{"compound": "InGaSb2", "space_group": "Pmc21", "method": "PET-MAD-S 1.6 (machine-learned potential)", "remark": "without LO-TO splitting", "highest zone-center phonon frequency [cm⁻¹]": 207}
{"compound": "ZrSe", "space_group": "P4/nmm", "system": "fixed ZrS cell", "method": "PBEsol", "remark": "without LO-TO splitting", "highest zone-center phonon frequency [cm⁻¹]": 277}
{"compound": "wurtzite ZnO", "system": "-1% uniaxial strain parallel to [1-100]", "method": "rigid-ion Morse (force field)", "remark": "without LO-TO splitting", "highest zone-center phonon frequency [cm⁻¹]": 661, "measured": "unstrained ZnO (P63mc): highest zone-centre phonon = 551.7 cm⁻¹ (single crystal, 10 K, inelastic neutron scattering)"}
{"compound": "HfPdCu4", "space_group": "F-43m", "method": "PBEsol", "remark": "without LO-TO splitting", "highest zone-center phonon frequency [cm⁻¹]": 360}